Computed values

compound & symmetry & system & functional & remark & result & expt. \\
\hline
rutile TiO2 & - & - & MACE-MPA-0 (machine-learned potential) & - & volume per atom 11 A^3/atom & volume = 10.39 Å³/atom (diffraction) \\
Al2TaNbO8 & Cm, #8 & - & DFT-PBE & - & hole eff. mass (directional harmonic avg.) 2.815 m0 & - \\
LaNi2Ge2 & I4/mmm, #139 & -1% uniaxial strain along [001] & PET-OMat-S (machine-learned potential) & without LO-TO splitting & top zone-centre optical mode 234 cm-1 & - \\
HfZrTiTe6 & P3m1, #156 & - & DFT (LDA) & - & electronic DOS in a window of about ±0.2 eV centered on the Fermi energy 0.389 states/eV per atom & - \\
Li2FeCoO4 & C2/m & - & DFT-HSE06 & - & magnetization M 0.6 μ_B/atom & - \\
B2 PdIn & - & - & DFT-PBE & - & bulk modulus 115 GPa & - \\
KScNb2O6 & P4/mmm, #123 & - & DFT-PBE & - & mass density 4.740 g cm⁻³; mean nearest-neighbour distance 2.147 Å; cell length a 4.019 Å; c-axis lattice parameter 7.936 Å; mean Nb-site bond distance (CN = 6) 2.006 Å & - \\
HgZnSSe & R3m, #160 & -1.2% uniaxial strain along [0001] & PET-OMAD-S (machine-learned potential) & - & lowest zone-center optical phonon frequency (negative if imaginary) 32.21 cm-1 & - \\
YHg & Pm-3m, #221 & -2% biaxial strain in the (001) plane & PET-OMat-S (machine-learned potential) & without LO-TO splitting & top zone-centre optical mode 95 cm-1 & - \\
PI3 & P63, #173 & - & DFT (LDA) & - & effective mass of electrons 0.32 m0 & - \\
Sb5AlP6 & Pm & - & DFT (LDA) & doubtful: it includes the strain energy of another functional's geometry & formation energy 0.1 eV atom⁻¹ & - \\
ScTeCl & - & two-dimensional (2D) nanosheet, +2% uniaxial strain along a shortest lattice vector & r²SCAN+rVV10 & - & electron affinity 4.9 eV & - \\
IrAg3N & Pm-3m, #221 & - & DFT-PBE & - & formation energy 1.0 eV atom⁻¹ & - \\
NbC2 & P6/mmm, #191 & - & PET-MAD-S 1.6 (machine-learned potential) & doubtful: it relaxed to a cell whose proportions differ from the given one's by over 8% & volume per atom 9 A^3/atom & - \\
BiSc2InN4 & P4/mmm, #123 & - & DFT-PBE & - & electronic DOS in a window of about ±0.2 eV centered on the Fermi energy 0.124 states/eV per atom; G_VRH 94.64 GPa; Young's modulus (Voigt–Reuss–Hill average) 235.9 GPa; elastic stiffness coefficient c11 286.6 GPa; elastic stiffness coefficient c12 92.08 GPa; elastic stiffness coefficient c13 92.86 GPa & - \\
Mg2Hg2Se3Te & Cm, #8 & - & revPBE & - & volume per atom 32 A^3/atom & - \\